Calculations on C2Br3N (space group Cmc2_1, orthorhombic) (P = 3 GPa) with rVV10 yield a V/N of 19.7 Å³ per atom.

With HSE06+D3, we obtain for HfSn2Se6 (space group R-3) (+2% biaxial strain in the (0001) plane) a V/N of 27.4 Å³ per atom.

Calculations on SnTaVS6 (space group P-31m) with r2SCAN+D3(BJ) (remark: not the ground state; doubtful) yield a V/N of 20.5 Å³ per atom.

With DFT-PBEsol, we obtain for RhCaCl6 (space group R-3, rhombohedral) a V/N of 22.9 Å³ per atom.

Calculations on Mo6NbTa5 (space group Immm, orthorhombic) with DFT-PBEsol yield a V/N of 16.3 Å³ per atom.

With DFT-PBEsol, we obtain for ordered FeCoPd2As1.5P0.5 (space group Fmm2, orthorhombic) a V/N of 13.2 Å³ per atom.

Calculations on Ag5In3 (space group C2/m) with DFT-PBEsol (remark: doubtful: the cells may differ in a second way, such as a distortion that only some of them made, so their differences needn't come from the stated change) yield a V/N of 18.8 Å³ per atom.

With DFT-PBEsol, we obtain for GaAuCu2Se4 (space group I-42m, tetragonal) (under biaxial strain of +1% in the (100) plane) a V/N of 22.0 Å³ per atom.

With SevenNet-0 (machine-learned potential), we obtain for GdAuOSe (space group P4/nmm) a V/N of 19.0 Å³ per atom.

Calculations on ordered ZrNb2MoSi1.5Ge0.5 (space group C2, monoclinic) with N12 yield a V/N of 16.5 Å³ per atom.

With DFT-HSE06, we obtain for Cd2OSe (space group I-42d) (at 2 GPa) a V/N of 21.2 Å³ per atom.

With HISS, we obtain for D03 trimanganese silicide (remark: doubtful) a V/N of 15.6 Å³ per atom. Measurements on it find a volume of 11.67 Å³/atom (diffraction).

Calculations on Sn3In3Pd4 (space group P2/c, monoclinic) with DFT-r2SCAN yield a V/N of 20.5 Å³ per atom.

Calculations on Ir4V2Ti2ScY (space group C222, orthorhombic) (under biaxial strain of -3% in the (001) plane) with DFT-PBEsol yield a V/N of 17.4 Å³ per atom.

Calculations on BiScCaRaO6 (space group F-43m, cubic) with DFT-HSE06 yield a V/N of 14.4 Å³ per atom.

With SevenNet-l3i5 (machine-learned potential), we obtain for DyCd3 (space group I4/mmm, tetragonal) (uniaxial [110] strain of +1.2%) (remark: doubtful) a V/N of 23.3 Å³ per atom.

With DFT-r2SCAN, we obtain for ZnHg2SeTe2 (space group P3m1, trigonal) a V/N of 31.2 Å³ per atom.

With DFT-PBEsol, we obtain for Cu2CaSe4 (space group I4_1/a, tetragonal) (P = 1 GPa) a V/N of 21.7 Å³ per atom.

With DFT-PBEsol, we obtain for Al5N2As2Sb (space group R3m, rhombohedral) a V/N of 18.1 Å³ per atom.

Calculations on ordered In0.4Al0.6P (space group R3m, rhombohedral) (under biaxial strain of +2% in the (0001) plane) with PET-MAD-S 1.6 (machine-learned potential) yield a V/N of 23.2 Å³ per atom.

Calculations on InMg (space group C2/m, monoclinic) with DFT-PBEsol yield a V/N of 22.9 Å³ per atom. Experimentally, InMg (P4/mmm) has a volume of 23.03 Å³/atom (diffraction).

With DFT-PBEsol, we obtain for iridium(IV) fluoride (IrF4) (space group Fdd2, orthorhombic) (P = 5 GPa) a V/N of 11.7 Å³ per atom.

With DFT-r2SCAN, we obtain for CdInGaGeN4 (space group I-4) (-3% uniaxial strain along [100]) a V/N of 13.2 Å³ per atom.

With DFT-r2SCAN, we obtain for double perovskite WCoBa2O6 a V/N of 13.2 Å³ per atom. Measurements on WCoBa2O6 (Fm-3m) find a volume of 13.30 Å³/atom (diffraction).

Calculations on ScCo2C (space group P6222) (+1.2% uniaxial strain along [1-100]) with DFT-PBEsol yield a V/N of 11.2 Å³ per atom.

Calculations on CSe2 (space group P42/mnm) (at 2 GPa) with r2SCAN+D4 yield a V/N of 25.4 Å³ per atom.

Calculations on PbTiSr2O6 (space group R-3, rhombohedral) with DFT-r2SCAN yield a V/N of 13.3 Å³ per atom.

With DFT-HSE06, we obtain for B6PBi3Sb2 (space group P3m1) (+2.4% uniaxial strain along [1-100]) a V/N of 18.2 Å³ per atom.

Calculations on TeAsCl (space group P3m1, trigonal) with rev-vdW-DF2 yield a V/N of 26.8 Å³ per atom.

With vdW-DF, we obtain for Pb2ScLiO6 (space group R3, rhombohedral) a V/N of 13.7 Å³ per atom.

With r2SCAN+SOC, we obtain for Mo2TaB2 (space group P4/mbm, tetragonal) a V/N of 11.8 Å³ per atom.

Calculations on SnCoH6 (space group R-3, rhombohedral) with DFT-r2SCAN yield a V/N of 8.2 Å³ per atom.